First-principles data

Formula; Symmetry; Case; Theory; Remark; Result; experiment
MoGeO₂; R3̄m; -; PET-MAD-S 1.6 (machine-learned potential); without LO-TO splitting; highest Γ-point phonon frequency 549 1/cm; -
SrCu₂Si₂; I4/mmm; (100)-oriented surface, t_film = 4.1 Å; HSE06; -; electronic DOS in a window of about ±0.2 eV centered on the Fermi energy 0.554 states/eV per atom; -
Cs₆TeSO₈F₂; F4̄3m; -; HSE06; doubtful: the cell and its end members may not have kept one structure; ΔE_mix vs. P4̄3m Cs₃TeO₄F and P4̄3m Cs₃SO₄F 6.644 meV atom⁻¹; -
barite-type TlO₄Cl; -; -; SevenNet-0 (machine-learned potential); doubtful: it relaxed to a cell whose proportions differ from the given one's by over 8%; cell volume per atom 18.3 A^3/atom; volume = 17.02 Å³/atom (diffraction)
NbPtPd₄; Cmmm; -; r2SCAN; -; electronic DOS in a window of about ±0.2 eV centered on the Fermi energy 0.653 states/eV per atom; -
Li₂CdSiTe₄; I4̄2m; -; PBEsol; -; K0 30 GPa; -
Ge₂AlTaO₆; R3; -; rev-vdW-DF2; -; calculated E_gap 2.24 eV; -
TiNbSi₄; C2/m; (100)-oriented surface, t_film = 6.8 Å; HSE12s; -; vacuum work function 4.30 eV; -
Pt5Al; P4/mmm; (110) surface, 9.8 Å film; r²SCAN+SOC; doubtful: it includes the strain energy of another functional's geometry; surface energy 1.94 J/m²; -
ZrHfO4; I41/a; -; HSE06+BSE; -; refractive index at 589 nm including excitonic effects 2.295; -
La₃Sb₂S; P3̄m1; -; PBEsol; -; electronic DOS in a window of about ±0.4 eV centered on the Fermi energy 0.357 states/eV per atom; -
Nb2CrFe3; R-3m; neutral Fe vacancy, 24-atom cell; r2SCAN; doubtful; "electronic DOS in a window of about ±0.4 eV centered on the Fermi energy 1.008 states/eV per atom; spin polarization ratio near the Fermi energy 4.42 %; total magnetic moment per cell 15.83 μ_B; maximum atom-resolved spin moment 2.162 μ_B"; -
In₃Bi₃S₈; R3̄m; -; PBEsol; -; electronic DOS in a window of about ±0.4 eV centered on the Fermi energy 0.234 states/eV per atom; -
TaWAu; P4/nmm; (100) surface, 8.2 Å film; HSE06; -; calculated E_gap 0.00 eV; -
SnSiGe₂; P3m1; neutral Ge vacancy (next to 1 Si and 3 Sn), pure-element reservoirs, 32-atom supercell; LDA; doubtful: it includes the strain energy of another functional's geometry; ΔEf 1.53 eV; -
Zn₄SbPN₆; Cm; -; rev-vdW-DF2; doubtful: it includes the strain energy of another functional's geometry; ΔE_mix vs. Cmc21 Zn₂PN₃ and Cmc21 Zn₂SbN₃ 19.50 meV atom⁻¹; -